Calculated properties

Calculations on orthorhombic La$_2$Ge$_2$Si (Cmcm, no. 63) with the RPA on the bulk modulus (on r²SCAN's orbitals) yield a bulk modulus by the RPA of 81.5 GPa.

With the RPA on the bulk modulus (on r²SCAN's orbitals), we obtain for orthorhombic Zr$_3$HgO (Cmcm, no. 63) a bulk modulus by the RPA of 147 GPa.

Calculations on Sr2PbO4 (Pbam) with the RPA on the bulk modulus (on r²SCAN's orbitals) yield a bulk modulus by the RPA of 108.6 GPa.

Calculations on Zr6PdZn (I4/mmm) with the RPA on the bulk modulus (on r²SCAN's orbitals) yield a bulk modulus by the RPA of 110.5 GPa.

Calculations on tetragonal Cu$_2$AlBS$_4$ (I$\bar{4}$, no. 82) with the RPA on the bulk modulus (on r²SCAN's orbitals) yield a bulk modulus by the RPA of 98 GPa.

With the RPA on the bulk modulus (on r²SCAN's orbitals), we obtain for HfTiC2 (I41/amd) a bulk modulus by the RPA of 248 GPa.

Measurements on LaN (Fm-3m) find a bulk modulus of 135 GPa (rocksalt (B1), powder, 300 K, high-pressure XRD). Calculations on B1 LaN with the RPA on the bulk modulus (on r²SCAN's orbitals) yield a bulk modulus by the RPA of 134.1 GPa.

Calculations on tetragonal La$_4$Cu$_2$O (I4/mmm, no. 139) with the RPA on the bulk modulus (on r²SCAN's orbitals) yield a bulk modulus by the RPA of 65.1 GPa.